compound & space group & case & observed & functional & volume [Å3/atom] \\
\hline
lanthanum indium antimonide (LaInSb$_2$) & P4/nmm, no. 129 & - & - & r²SCAN & 30.0 \\
palladium antimonide (PdSb$_2$) & Pnnm, no. 58 & - & PdSb2 (Pa-3): volume 22.51 Å³/atom (diffraction) & r²SCAN & 23.9 \\
manganese rhodium oxide (MnRhO$_3$) & R3, no. 146 & - & - & r²SCAN+U & 10.4 \\
Mg$_4$Ge$_2$MoO$_{11}$ & C2, no. 5 & spin-unpolarized & - & r²SCAN & 16.0 \\
LuCrF6 & Fm-3m & - & - & r²SCAN+U & 16.4 \\
T′-CuLa$_2$O$_4$ & - & - & CuLa2O4 (Cmce): volume 13.58 Å³/atom (diffraction) & r²SCAN+rVV10 & 14.2 \\
RbAuI2 & Pa-3 & - & - & r²SCAN+rVV10 & 42.3 \\
CuTe & P21/c & - & CuTe (Pmmn): volume 21.37 Å³/atom (diffraction) & r²SCAN+rVV10 & 23.3 \\